intermetallic USn [P4/mmm, No. 123] by PET-OMat-S (machine-learned potential) (remark: doubtful: it relaxed to a cell whose proportions differ from the given one's by over 8%) → atomic volume 25 Å³ per atom
Sn6Ge7Pb3 [Pm] by r²SCAN → atomic volume 31 Å³ per atom
In2Ga2S3Te [Pm] by GGA-PBEsol → calculated direct band gap 1.224 eV
BaHfP2 [R-3m] by GGA-PBEsol → atomic volume 24 Å³ per atom
chalcopyrite magnesium silicon nitride, +2.4% isotropic strain within the (001) plane by HSE06@PBE → calculated direct band gap 4.973 eV [lab value: MgSiN2 (Pna21): smallest direct gap = 6.35 eV (film, optical transmittance)]
intermetallic Sc4PtPd2Zn [R-3m, No. 166] by GGA-PBEsol → C33 182.7 GPa, C44 28.26 GPa, Poisson's ratio (Voigt–Reuss–Hill average) 0.367, longitudinal sound speed in the polycrystalline material 4.600 km/s, transverse sound velocity v_t of the polycrystalline aggregate 2.107 km/s, Debye temperature from elastic constants 272.1 K
GeO2 [C2/m], +0.5% uniaxial strain along [001] by HSE (remark: doubtful) → hole effective mass (harmonic mean over directions) 3.339 m_0
D019 Mn3Ga [P63/mmc], at 4 GPa by r²SCAN (remark: not the ground state) → net spin moment 2.6 μB/atom [lab value: Mn3Ga (Ni3Sn type (D0_19), P63/mmc) at ambient pressure: saturation moment per atom = 0.015 μB (0 K, from saturation magnetization)]
Fe2In3 [P-3m1], +1% biaxial strain in the (0001) plane by WC → calculated band gap 0.0 eV
Ti2CrIr2CuGa2 [P-4m2, No. 115] by MS-PBEl (remark: doubtful: it includes the strain energy of another functional's geometry) → ΔE_f -0.6 eV/atom
intermetallic CrNi3Al2 [Cmmm, No. 65], uud state by LDA → net spin moment 0.2 μB/atom
CsIrS2 [R3m] by GGA-PBEsol → Debye temperature from elastic constants 282.0 K
cesium magnesium aluminum phosphide (CsMgAlP2) [C2/m, No. 12] by r²SCAN → ΔE_f -0.8 eV/atom
SeOH2 [Pca2_1, No. 29], 4.5 GPa by HSE06+D3 → calculated band gap 3.1 eV
Sr2Ca4SeTe5 [C2/m] by HSE12s → calculated direct band gap 2.998 eV
ordered Ba0.5Ca2.5IrO6 [P1, No. 1] by GGA-PBEsol → net spin moment 0.3 μB/atom